First-principles data

GeSiC (space group P3m1, no. 156) (-3% uniaxial strain along [0001]) was studied in DFT (r2SCAN) (remark: without LO-TO splitting), where its highest phonon wavenumber at q = 0 (without LO–TO splitting) equals 782 cm-1.

BaAg2SiS2Te2 (space group C2, no. 5) (+0.8% biaxial strain in the (001) plane) was studied in DFT-PBEsol, where its mean atomic volume equals 26 Å³ per atom.

Mg2CdHgZn2Te6 (space group P2, no. 3) was studied in hybrid DFT (HSE06), where its mean interatomic distance between cadmium and its 4 nearest neighbouring atoms equals 2.859 angstrom and its mean interatomic distance between mercury and its 4 nearest neighbouring atoms equals 2.865 angstrom.

Measurements on SiO2 (P42/mnm) find an optical gap of 8.75 eV (single crystal, 290 K, optical absorption threshold). Within hybrid DFT (HSE06), seifertite (silicon(IV) oxide) (space group Pbcn, no. 60) is found to have a calculated direct band gap of 7.863 eV.